Simulation summary

formula	space group	system	method	remark	result	measured
MoMgO4	C2/c	-	HSE06 hybrid DFT	-	calculated direct gap E_g,dir 4.153 eV	MoMgO4 (C2/m): optical gap 4.97 eV (the energy at which the edge's Urbach tails converge, from 100 to 500 K, by optical absorption, on a single crystal)
VPO5	P42/mbc	-	WC	-	calculated direct gap E_g,dir 1.873 eV	-
Cu4CdHgSn2Te8	Amm2	at 4 GPa	SCAN0	-	calculated direct gap E_g,dir 1.204 eV	-
C10H10Br2O2	Cc	at 2 GPa	HSE06+D3	-	calculated direct gap E_g,dir 2.595 eV; harmonic mean of the directional hole effective masses 1.998 m0	-
Zn2PbO3	Immm	at 10 GPa	HSE06 hybrid DFT	-	calculated direct gap E_g,dir 2.858 eV	-
MgCd5Te6	C222	-	TASK	-	calculated direct gap E_g,dir 2.285 eV	-
HgLiRbTe2	I-4m2	-	DFT-LDA	-	calculated direct gap E_g,dir 0.551 eV	-
ZrZnN2	I41/amd	-	HSEsol	-	calculated direct gap E_g,dir 2.442 eV	-
C4H5ClN2O4	P21/c	at 1.5 GPa	DFT-LDA	-	calculated direct gap E_g,dir 2.898 eV	-
F	Fmmm	at 2 GPa	r²SCAN+D3(BJ)	-	calculated direct gap E_g,dir 2.653 eV	-
I2Br	C2	+0.5% uniaxial strain along [100]	rev-vdW-DF2	-	calculated direct gap E_g,dir 1.426 eV	-
Ta2Sn2O7	C2/m	+3% biaxial strain in the (001) plane, other dimensions held	DFT (PBEsol)	-	calculated direct gap E_g,dir 2.094 eV	-
VNb3S10	Pm	-	HISS	-	calculated direct gap E_g,dir 1.975 eV; harmonic mean of the directional hole effective masses 1.342 m0	-
Zn2SiTe4	I-42m	-	HSE06 hybrid DFT	-	calculated direct gap E_g,dir 2.436 eV	-
SrB2PtO6	R-3	-1.2% biaxial strain in the (0001) plane	r2SCAN meta-GGA	-	calculated direct gap E_g,dir 2.896 eV	-
GaSiO3	P-31m	+2.25% shear strain between [1-100] and [0001]	HLE17	-	calculated direct gap E_g,dir 4.355 eV	-
Ti2HfO6	C2/m	-	HSE06 hybrid DFT	-	calculated direct gap E_g,dir 4.857 eV	-
CO2	Pa-3	at 0.5 GPa	HSEsol	-	calculated direct gap E_g,dir 8.545 eV	-
C10H7N3	P-1	+1.2% biaxial strain in the (010) plane	HSE06+D3(BJ)	-	calculated direct gap E_g,dir 3.159 eV	-
C6Br6	P21/c	-	HSE06+D3(BJ)	-	calculated direct gap E_g,dir 3.346 eV; harmonic mean of the directional hole effective masses 1.313 m0	-
BiLuSi2O7	C2	-	B3PW91	-	calculated direct gap E_g,dir 5.330 eV; median of the energy distribution of optical transitions 11.15 eV	-
In2CdCs4Cl12	R-3m	-	HSE06 hybrid DFT	-	calculated direct gap E_g,dir 3.210 eV	-
B3AlSb4	Amm2	-	B3LYP	doubtful	calculated direct gap E_g,dir 1.353 eV	-
SnPb4S3Se2	I4/mmm	+2% uniaxial strain along [110]	HSE06 hybrid DFT	-	calculated direct gap E_g,dir 0.543 eV; E(ε) − E(0) 3.926 meV atom⁻¹; uniaxial tensile stress (negative in compression) 2.266 GPa	-